Calculated properties

- tetragonal InRuSn4 in I4/mcm, No. 140: r2SCAN theoretical band gap 0.00 eV
- rutile-type zirconium oxide, (001)-plane biaxial strain: +0.5%: HSE06@PBE theoretical band gap 5.59 eV [observed: unstrained ZrO2 (phase not stated): band gap 5.8 eV (indirect)]
- cadmium(II) oxide, freestanding sheet, isotropic in-plane strain of -1.2%: HSE06 theoretical band gap 1.00 eV
- Hf3NbO8 in Pm-3m: PBEsol theoretical band gap 0.00 eV
- AgBiCl4, sheet, +2% uniaxial strain along a shortest lattice vector: HSE06@PBE theoretical band gap 3.02 eV
- zinc-blende InP in F-43m, +3.6% shear strain between [110] and [001]: GW (G0W0@PBE) theoretical band gap 0.89 eV [observed: InP (F-43m): band gap 1.3 eV (p-type)]
- monoclinic Cd4SSeTe2 in P2/m, No. 10: HSEsol theoretical band gap 0.00 eV
- rhombohedral ordered Sn0.375Si0.625 in R3m, No. 160, (0001)-plane biaxial strain: +2%: r2SCAN theoretical band gap 0.00 eV
- rhombohedral AuAgO8Cl2 in R3m, No. 160: PBE+D3(BJ) theoretical band gap 1.34 eV
- InAlO3 in R32, +0.5% biaxial strain in the (0001) plane: HSE06@PBE theoretical band gap 4.11 eV
- cuprite-type argentous oxide: LDA (remark: doubtful: the gap is so narrow that the bands may be crossed or inverted) theoretical band gap 0.11 eV [observed: band gap 1.34 eV (powder, UV-Vis diffuse reflectance)]
- SnSi6Ge7 in C2, -0.5% biaxial strain in the (100) plane: PBE theoretical band gap 0.51 eV
- stishovite (SiO2) in P42/mnm, +1.5% shear strain between [110] and [001]: r2SCAN theoretical band gap 6.05 eV [observed: unstrained SiO2 (P42/mnm): optical gap 8.75 eV (single crystal, 290 K, optical absorption threshold)]
- Pb2SnTiO6 in R3m, -1.6% uniaxial strain along [0001]: LDA theoretical band gap 2.41 eV
- rhombohedral InGaO3 in R32, No. 155: PBEsol theoretical band gap 1.67 eV [observed: InGaO3 (β-Ga2O3 type, C2/m): band gap 3.3 eV (approximate)]
- cubic barium dichloride in Fm-3m, No. 225, under uniaxial strain of +1% in the [001] direction: WC theoretical band gap 5.58 eV